Simulation summary

Formula & Symmetry & Case & Theory & Remark & Maximum zone-center phonon frequency (no LO-TO splitting) [1/cm] & experiment \\
\hline
UCs2O2Cl4 & C2/m & +0.75% biaxial strain in the (001) plane & PBEsol & without LO-TO splitting & 885 & unstrained UCs2O2Cl4 (C2/m): highest zone-centre phonon = 922 cm⁻¹ (infrared spectroscopy) \\
WTa3C4 & Pm-3m & - & PET-MAD-S 1.6 (machine-learned potential) & without LO-TO splitting & 556 & - \\
Ni3Cu3Co2 & Pm & - & PET-OMat-S (machine-learned potential) & without LO-TO splitting & 274 & - \\
WTaAs2 & Imm2 & - & PBEsol & without LO-TO splitting & 277 & - \\
ZnPb2MgSe4 & I-4 & - & PET-OMat-S (machine-learned potential) & without LO-TO splitting & 252 & - \\
antiperovskite InLa3N & - & +1.5% biaxial strain in the (001) plane & PET-OMat-S (machine-learned potential) & without LO-TO splitting & 299 & - \\
Ag6O2ClBr & Cmmm & - & r²SCAN & doubtful; without LO-TO splitting & 402 & - \\
CuAg2NTe4 & I-4 & - & PET-MAD-S 1.6 (machine-learned potential) & doubtful: it relaxed to a cell whose proportions differ from the given one's by over 8%; without LO-TO splitting & 394 & - \\
Al8Ru2Ni3Rh3 & P4/mmm & - & PBEsol & without LO-TO splitting & 400 & - \\
CrPt4PdP & P4/mmm & - & PET-OMat-S (machine-learned potential) & without LO-TO splitting & 328 & - \\
Hf5Si2N3 & R-3m & - & PET-OMat-S (machine-learned potential) & without LO-TO splitting & 526 & - \\
Sn4Fe5Si & P4/mmm & - & PBEsol & without LO-TO splitting & 361 & - \\
AlSn3La12 & P4/mmm & - & HSE06 & without LO-TO splitting & 171 & - \\
PtMo7 & P4/mmm & - & EAM (force field) & without LO-TO splitting & 278 & - \\
Y2Cu4Sb5 & I4/mmm & - & PBEsol & without LO-TO splitting & 205 & - \\
Pb2Co2Ca & I4/mmm & - & PET-OMat-S (machine-learned potential) & without LO-TO splitting & 207 & - \\
CsCl-type GaRu & - & +1.5% biaxial strain in the (001) plane & r²SCAN & doubtful: the result may have an error that comes from the set-up or the analysis; without LO-TO splitting & 212 & - \\
ZnHgSeTe & Pmm2 & - & PET-OMat-S (machine-learned potential) & without LO-TO splitting & 168 & - \\
Co4InSn2Sb & I4/mmm & - & HSE06 & without LO-TO splitting & 248 & - \\
SnPd2 & Cmc2_1 & - & PBEsol & without LO-TO splitting & 212 & - \\
C2F6Br5SeTa & Cmc2_1 & - & PET-MAD-S 1.6+D3(BJ) (machine-learned potential) & without LO-TO splitting & 1205 & - \\
TiSi4C5 & R3m & - & PBEsol & without LO-TO splitting & 882 & - \\
V2TaHfGe2 & P4mm & - & PBEsol & without LO-TO splitting & 332 & - \\
Na2H4ScO4Cl & P4/nmm & - & MACE-MPA-0+D3(BJ) (machine-learned potential) & without LO-TO splitting & 3515 & - \\
Mn3Ti9CN2 & P-3m1 & - & MACE-MPA-0 (machine-learned potential) & without LO-TO splitting & 632 & - \\
Sc3GaAl3N7 & R3m & - & PET-MAD-S 1.6 (machine-learned potential) & without LO-TO splitting & 778 & - \\
ZrCoPtAl & F-43m & - & MACE-MPA-0 (machine-learned potential) & without LO-TO splitting & 257 & - \\
YLaBa8S10 & P4 & - & MACE-MPA-0 (machine-learned potential) & without LO-TO splitting & 206 & - \\
In6NP4As & P3m1 & - & MACE-MPA-0 (machine-learned potential) & without LO-TO splitting & 506 & - \\
RaSb2O6 & P-31m & - & PBEsol & without LO-TO splitting & 642 & - \\
Ca4Zr3O10 & I4/mmm & - & rigid-ion Morse (force field) & without LO-TO splitting & 940 & - \\
EuNiCu2 & R3m & - & PET-OMat-S (machine-learned potential) & without LO-TO splitting & 250 & - \\